DFT results

Calculations on Cr2Te3 (R-3) (on the lattice of Ti2Te3) with MS-B86bl yield a total magnetic moment per atom of 1.21 μB/atom. Experiment gives unstrained Cr2Te3 (P-31c) a net moment of 0.8 μB/atom (from magnetisation measurements).
With PBEsol, we obtain for CoNi₅Cu₁₀ (Cmmm, orthorhombic) a total magnetic moment per atom of 0.15 μB/atom.
With PBEsol, we obtain for Y3CoZn2 (P4/mmm) (at 3 GPa) a total magnetic moment per atom of 0.05 μB/atom.
With MS-PBEl, we obtain for CoPd₅ (R32, rhombohedral) (under 6 GPa pressure) a total magnetic moment per atom of 0.67 μB/atom.
With rVV10, we obtain for ErOF (R-3m) a total magnetic moment per atom of 1.00 μB/atom.
With r2SCAN, we obtain for Y₂FeC₂ (C2/m, monoclinic) (-3% (001) biaxial strain) a total magnetic moment per atom of 0.22 μB/atom.
With PBEsol, we obtain for Fe3Mn2Pt4Cu3 (P2/m) a total magnetic moment per atom of 0.85 μB/atom.
Calculations on Na₂MnF₆ (P3̄1m, trigonal) (AFM, alternating (112̄0) planes) with HSE06 yield a total magnetic moment per atom of 0.00 μB/atom.